B$_3$N$_2$P in Imm2, (100) biaxial strain, ε = -1%
functional: GFN1-xTB (tight binding)
volume: 7.7 Å³/atom

Pt2Pd2Ag in C2/m
functional: DFT-PBEsol
volume: 15.1 Å³/atom

iridium monoboride (IrB) in P4/nmm
functional: PET-OMAD-S (machine-learned potential)
volume: 10.5 Å³/atom

AgGaGeSe$_4$ in I-4
functional: PET-OMat-S (machine-learned potential)
volume: 26.4 Å³/atom

intermetallic Mo$_8$Pd in I4/mmm
functional: EAM (force field)
volume: 15.7 Å³/atom

SiC in Cm, at 3 GPa
functional: GFN1-xTB (tight binding)
volume: 11.0 Å³/atom
experimental value: SiC (24-layer polytype, R3m) at ambient pressure: volume 10.37 Å³/atom (diffraction)

Sn$_2$BO$_3$Br in P321
functional: DFT-r2SCAN
volume: 19.5 Å³/atom

Cs3Sc2AlSb3H3 in R3
functional: HISS+SOC
volume: 32.0 Å³/atom

Si$_3$C$_2$Ge in I-4m2, (100) biaxial strain, ε = -1.5%
functional: N12
volume: 12.4 Å³/atom

BeCu$_2$SiSe$_4$ in I-42m
functional: PET-OMAD-S (machine-learned potential)
volume: 19.3 Å³/atom

intermetallic Y$_2$PdAg in P4/mmm, (110) biaxial strain, ε = -1%
functional: optB88-vdW
volume: 22.5 Å³/atom

Ba$_6$Se$_3$TeS$_2$ in C2/m
functional: PET-OMAD-S (machine-learned potential)
volume: 35.2 Å³/atom

InScZnO4 in R3m
functional: SevenNet-0 (machine-learned potential)
volume: 13.1 Å³/atom

Hf$_3$Te$_2$Se in R32
functional: vdW-DF3-opt2
volume: 21.9 Å³/atom

Pt2CoAl3 in P4/mmm, +0.75% uniaxial strain along [110]
functional: r2SCAN+SOC
volume: 13.4 Å³/atom

Cd$_5$SeTe$_4$ in R3m
functional: DFT-r2SCAN
volume: 33.9 Å³/atom

BaSr$_2$CaSe$_4$ (barium strontium calcium selenide) in P2/m
functional: DFT-r2SCAN
volume: 31.2 Å³/atom

ZrPdSn in F-43m, +2% biaxial strain in the (111) plane
functional: DFT-r2SCAN
volume: 22.0 Å³/atom
experimental value: unstrained ZrPdSn (F-43m): volume 21.05 Å³/atom (diffraction)

CaRh$_3$InGe (calcium rhodium indium germanide) in P-6m2
functional: AM05
volume: 18.3 Å³/atom

1T-HfS2 in P-3m1, +0.75% biaxial strain in the (0001) plane
functional: r2SCAN+rVV10
volume: 22.5 Å³/atom

GaAlBP$_3$ in Imm2
functional: DFT (LDA)
volume: 16.8 Å³/atom

LaAgPt2Tl2 in Cccm
functional: r2SCAN+SOC
volume: 22.1 Å³/atom

intermetallic LiPd$_2$Au$_9$ in P-3m1
functional: DFT-PBEsol
volume: 16.2 Å³/atom

Co$_2$Ni$_4$AlGe$_5$ (cobalt nickel aluminum germanide) in I4/mmm
functional: DFT-HSE06
volume: 12.2 Å³/atom